Compound & Space group & Case & Theory & Result & measured \\
\hline
TiReB & P-62m & - & r2SCAN & heat of formation -0.59 eV/atom & - \\
AgMg9Si5 & I-4, No. 82 & - & isotropic Eliashberg theory in r2SCAN & superconducting Tc within the isotropic approximation to Eliashberg theory 0.0 K & - \\
B2K3O6Sm & Pnma, No. 62 & - & r2SCAN & proportion of the positive part of the thermal expansion coefficient α at 300 K cancelled by phonons with Grüneisen parameter γ < 0, from the r2SCAN functional 0.0 %; r2SCAN linear CTE along the least expanding axis at 300 K -5.7 10⁻⁶/K & - \\
InRh3Tb2 & R-3m, No. 166 & - & a learned potential, Reuss's bound at 300 K, on a structure that the potential relaxed and DFT didn't & bulk modulus in the Reuss approximation at 300 K computed with a machine-learned force field 126.3 GPa & - \\
ordered ZnTe0.2Se0.8 & I-4m2, No. 119 & temperature: 300, bands: hse06, carriers: holes, doping: 19 & strained cells' stresses (r2SCAN) & longitudinal modulus used as AMSET input 100 GPa & - \\
sodium lanthanum oxide & I41/amd, No. 141 & - & r2SCAN, of the electrons alone, at long wavelengths & refractive index (RI) 1.907; refractive index anisotropy (Δn) 0.028 & - \\
Br6CdCs2Sr & P-3m1, No. 164 & - & r2SCAN & heat of formation -1.87 eV/atom & - \\
Ac2RaS3Te3 & Pmmn, No. 59 & wavelength: 1064, thickness: 10 & r2SCAN & reflectivity difference ΔR between polarisations at λ = 1064 nm 75 points & - \\
ordered BaMgSe0.5S1.5 & Cm, No. 8 & - & r2SCAN, of the electrons alone, at long wavelengths & refractive index anisotropy (Δn) 0.028; refractive index (RI) 2.136 & - \\
ordered Cd0.5Zn0.5O & I-42d, No. 122 & - & HSE06 & heat of formation -1.26 eV/atom & - \\
ScRh3H2 & R3m & - & PBEsol & logarithmic average phonon frequency ω_log 20.2 meV; twice the first moment of the Eliashberg function α²F(ω) 542 meV² & - \\
ordered Ta0.25Nb0.75BO4 & P-4m2, No. 115 & - & HSE06 & theoretical band-gap energy 4.39 eV & - \\
HgNa2Sb2Sr & Pmc21, No. 26 & temperature: 300 & r2SCAN & four-phonon contribution to the total scattering rate of heat-carrying phonons at 300 K (BTE, r2SCAN) 18 %; phonon mean free path at 50% cumulative lattice thermal conductivity at 300 K (BTE, r2SCAN) 7.0 nm & - \\
MgZnNF & R-3m & - & r2SCAN & net magnetic moment μ 0.00 μB per atom & - \\
copper(II) telluride & P63/mmc, No. 194 & - & r2SCAN & volume per atom 20.5 A^3/atom & CuTe (Pmmn): volume 22.45 Å³/atom (diffraction) \\
K2O6SbTa & Fm-3m, No. 225 & - & HSE06 & theoretical minimum vertical gap between the valence and conduction bands 4.48 eV; theoretical electronic band gap Eg with SOC included 4.43 eV & - \\